First-principles data

RuS2 (Pbca, no. 61) by r²SCAN => K0 175 GPa
NaCs2P3O6S3 (P213, no. 198) by r²SCAN => K0 17 GPa
Au5W2Ta3Mg4 (P4/mmm, no. 123) by r²SCAN => K0 131 GPa
Be3TeSe2 (Imm2) by r2SCAN+rVV10 => K0 73 GPa
AlGa2Ir2Ru2Hf (R3m, no. 160) by r2SCAN+rVV10 => K0 240 GPa
Be4AgCu5 (P4mm, no. 99) by r²SCAN => K0 146 GPa
CdPb2SrO6 (R3, no. 146) by r²SCAN => K0 115 GPa
CaNi2As2 (I4/mmm) by GGA-PBEsol => K0 99 GPa
T′-La2CuO4 (I4/mmm) by r2SCAN+U => K0 138 GPa [experiment: La2CuO4 (orthorhombic, Cmce): bulk modulus = 135 GPa (powder, neutron diffraction)]
TiGe2O6 (P-31m, no. 162) by r²SCAN => K0 249 GPa
AgCuSiTe3 (Cc) by r²SCAN => K0 51 GPa
MgScGaTiO6 (R3) by r²SCAN => K0 193 GPa
LaGaN2 (Pbca) by r²SCAN => K0 102 GPa
Zn3V2O8 (R-3m) by r²SCAN => K0 138 GPa [experiment: Zn3V2O8 (orthorhombic ambient phase, Cmce): bulk modulus = 120 GPa (300 K, high-pressure synchrotron powder XRD)]
PbSr2 (P63/mmc, no. 194) by r²SCAN => K0 27 GPa
Bi6Mg5CaBa3 (P31m, no. 157) by r²SCAN => K0 34 GPa
ZrCuNa2O4 (C2/m, no. 12) by r2SCAN+U => K0 103 GPa
Pt2MgLi3H12 (P-4m2, no. 115) by r²SCAN => K0 44 GPa
MnSi (P4/mmm, no. 123) by r²SCAN => K0 131 GPa [experiment: MnSi (P213): bulk modulus = 167 GPa (X-ray diffraction in a diamond anvil cell)]
Hf4PtK4O12 (P-3m1, no. 164) by r²SCAN => K0 151 GPa
AlNi3Hf3GeAs (C2221, no. 20) by r²SCAN => K0 150 GPa
Sr3Ba2P3H (C2/m, no. 12) by r²SCAN => K0 39 GPa
Ce2Pb2N2Se3 (R-3m, no. 166) by r²SCAN => K0 74 GPa
W2MgC3 (P63/mmc, no. 194) by r²SCAN => K0 259 GPa
SnPdTi (P-4m2, no. 115) by GGA-PBEsol => K0 132 GPa
SnTe3O8 (Ia-3, no. 206) by r²SCAN => K0 33 GPa
K4MgBi2 (R-3m) by r²SCAN => K0 12 GPa
AuYO2 (P2/c, no. 13) by r²SCAN => K0 127 GPa
B9C2N9 (R3m, no. 160) by r²SCAN => K0 396 GPa
2H-MoS2 (P63/mmc) by r2SCAN+D4 => K0 53 GPa [experiment: bulk modulus = 53.4 GPa (powder, energy-dispersive synchrotron XRD in a diamond anvil cell)]
Mo2U2C3 (C2/m, no. 12) by r²SCAN => K0 147 GPa
Bi2Sn2Mg2YCa (P4mm, no. 99) by r²SCAN => K0 40 GPa